| compound | space group | system | theory | remark | calculated bandgap [eV] | experiment |
|---|---|---|---|---|---|---|
| Cs2LiAg3F6 | C2, monoclinic | using the Cs2Na3LiF6 cell parameters | hybrid DFT (HSE06) | - | 3.42 | - |
| Ba2SrInC | P4/mmm | on the lattice of Ba2SrInO | hybrid DFT (HSE06) | - | 0.00 | - |
| TiMoN2 | I41/amd, tetragonal | - | hybrid DFT (HSE06) | - | 0.00 | - |
| MgCdSeS | I41md, tetragonal | - | DFT (LDA) | - | 0.31 | - |
| Nb2PtPd | P4/mmm | - | DFT (PBEsol) | - | 0.00 | - |
| Ca4PBiBr2 | P2/m | - | DFT (LDA) | - | 0.45 | - |
| Zr2Ti3MoC6 | P4/mmm, tetragonal | - | hybrid DFT (HSE06) | - | 0.00 | - |
| Tl2HgSiSe4 | I-42m, tetragonal | - | DD-RSH-CAM | - | 1.60 | - |
| LaRh2Li4 | I4/mmm, tetragonal | - | hybrid DFT (HSE06) | - | 0.00 | - |
| MgCdZn2O4 | Cmmm, orthorhombic | shear strain of +2.25% between the [010] and [001] directions | DD-RSH-CAM | doubtful: differences from other cells or methods may come from unequal k-meshes, smearings or other settings | 3.50 | - |
| Te2AsPCl2 | Pm | - | HISS+SOC | - | 1.64 | - |
| SnSi3 | P-4m2 | at 2 GPa | DFT (LDA) | doubtful: the gap is so narrow that the bands may be crossed or inverted | 0.06 | - |
| FrTl2NbS4 | I-42m, tetragonal | under uniaxial strain of +1.6% in the [110] direction | r2SCANh | - | 3.40 | - |
| TiZn5 | Cmmm, orthorhombic | - | hybrid DFT (HSE06) | - | 0.00 | - |
| TiIrCoGe | I-4m2, tetragonal | under uniaxial strain of +1% in the [001] direction | DFT (r2SCAN) | - | 0.00 | - |
| MgTe | F-43m | -2% biaxial strain in the (111) plane | hybrid DFT (HSE06) | - | 3.26 | unstrained MgTe (F-43m): band gap 3.5 eV (quoted in the Experimental column of Table 1) |